DFT results

Formula, Symmetry, System, Theory, Remark, Result, experimental value
cubic F3 Rb1 Sn1, Pm-3m, at the lattice parameters of CsSnF3, GGA-PBEsol, -, min. optical phonon freq. at Γ (imag. as negative) -180.5 cm^-1, -
rhombohedral Bi2 Fe1 Ni1 O6, R3, "+2.25% strain along [0001], no Poisson relaxation", GGA-PBEsol, -, net spin moment 0.40 μB per atom, -
monoclinic C5 Ta4 V1, C2/m, P = 3 GPa, r²SCAN, -, V/N 10.7 Å³/atom, -
corundum-type V2O3, R-3c, +1% uniaxial strain along [1-100], PET-OMat-S (machine-learned potential), -, V/N 10.8 Å³/atom, unstrained V2O3 (R-3c): volume = 9.86 Å³/atom (diffraction)
Ta2O5, Cmmm, -, GGA-PBE, -, formation energy from the elements -2.85 eV per atom, "Ta2O5 (β, orthorhombic): formation enthalpy = -2047.3 kJ/mol"
trigonal Co2 Rh1 Ru1, P3m1, "+1.5% equibiaxial strain in (0001), other strain components zero", PW91, -, net spin moment 0.77 μB per atom, -
LiBaH3, Pm-3m, -, r²SCAN, -, V/N 13.0 Å³/atom, -
monoclinic As1 Ga5 N1 P3, Cm, -, PET-OMat-S (machine-learned potential), -, V/N 19.3 Å³/atom, -
orthorhombic Ir2 Mo1 Si2 Zr1, Pmc21, P = 2 GPa, GGA-PBEsol, -, DOS near E_F (about ±0.4 eV) 0.492 states/eV per atom, -
orthorhombic B2 In2 W1, Imm2, -, GGA-PBEsol, -, DOS near E_F (about ±0.2 eV) 0.327 states/eV per atom, -
tetragonal Al23 B1 Gd6, I4/mmm, -, PBE+U, -, unit cell dimension a 9.307 Å; c 13.14 Å, -
orthorhombic Mn1 Nb1 Zr1, Imma, uniaxially strained by +0.8% along [001], PW91, -, DOS near E_F (about ±0.2 eV) 0.875 states/eV per atom; spin polarisation near the Fermi level 12.26 %; highest spin moment of any atom 0.495 μB, -
tetragonal O6 Pb1 Ru2 Sn1, P4/mmm, -, BLYP, doubtful, net spin moment 0.34 μB per atom, -
Hf2SnGeO8, P2/m, -, GGA-PBEsol, -, bulk modulus B_0 217 GPa, -
cubic manganese telluride, Fm-3m, "+1.5% equibiaxial strain in (111), other strain components zero", r²SCAN, not the ground state, net spin moment 2.41 μB per atom, -
cubic ordered Sn0.875Ge0.125, P-43m, (110) in-plane biaxial strain of +1.5%, r²SCAN, -, DOS near E_F (about ±0.2 eV) 0.068 states/eV per atom, -
GaAl2PAs2, Cm, -, GFN1-xTB (tight binding), -, θ_D from the mean sound velocity 345.2 K, -
double perovskite Sr2AlSbO6, -, -, GLLB-SC, -, m_h* (harmonic average over directions) 1.182 mₑ, -
HfWO5, Pm, -, GGA-PBEsol, -, V/N 13.6 Å³/atom, -
rhombohedral Pb1 S3 Si1, R3c, "+2% strain along [0001], no Poisson relaxation", WC, -, E_strain 0.499 meV atom⁻¹; uniaxial stress (tension positive) 0.387 GPa, -
orthorhombic Ge1 O5 W1, Amm2, -, PET-OMat-S (machine-learned potential), -, V/N 13.0 Å³/atom, -
Zn4SSeTe2, P3m1, -, GW (G₀W₀@PBEsol), -, calculated minimum direct band gap 1.178 eV, -
tetragonal Na1 P1 Zn1, P4/nmm, uniaxially strained by -3% along [001], GGA-PBEsol, -, V/N 18.0 Å³/atom, -
orthorhombic lithium sulfate, Cmcm, -, GGA-PBEsol, -, calculated minimum direct band gap 6.471 eV, -